First-principles data

| Crystal | Space group | Case | Functional | Remark | Theoretical minimum direct energy gap [eV] | measured |
|---|---|---|---|---|---|---|
| InS | Pnnm | - | LDA (VWN) | doubtful: the result may owe much to the strain of another method's geometry | 1.588 | smallest direct gap 2.58 eV (orthorhombic, single crystal, 10 K, optical absorption) |
| ordered CdS0.8Te0.2 | P3m1 | cell parameters taken from Hg5S4Te | CAM-B3LYP | - | 3.192 | CdS0.8Te0.2 (alloy, wurtzite, P63mc): optical gap 2.0 eV (film, direct allowed transition, optical transmission) |
| LuTaN2O | Ima2 | cell parameters taken from LaTaN2O | DSH+SOC | - | 2.957 | - |
| KAg3HfSe4 | P-43m | - | GW (G0W0 from HSE06) | - | 3.190 | - |
| Pb3Bi2Se6 | R-3m | - | r²SCAN+rVV10 | - | 0.717 | - |
| Ag2ScGaSe4 | I-4 | - | HSE06 hybrid DFT | - | 2.498 | - |
| ordered BaS0.75Se0.25 | Pm-3m | cell parameters taken from Sr4S3Se | mBJ | - | 2.732 | - |
| GeSe2 | I-42d | - | TASK | - | 2.844 | GeSe2 (P21/c): band gap 2.5 eV (crystalline) |
| ordered Mg0.4Zn0.6Se0.8Te0.2 | R3m | under uniaxial strain of -3.6% in the [1-100] direction, other dimensions fixed | DFT (PBEsol) | - | 0.379 | - |
| Na6OPo2 | P-3m1 | - | DD-r²SCANH | - | 2.353 | - |
| AlPS3Se | P1 | +0.8% (001) biaxial strain | PBEsol0 | - | 3.897 | - |
| chalcopyrite CuGaTe2 | I-42d | - | HSE06 hybrid DFT | - | 1.322 | band gap 1.23 eV (chalcopyrite) |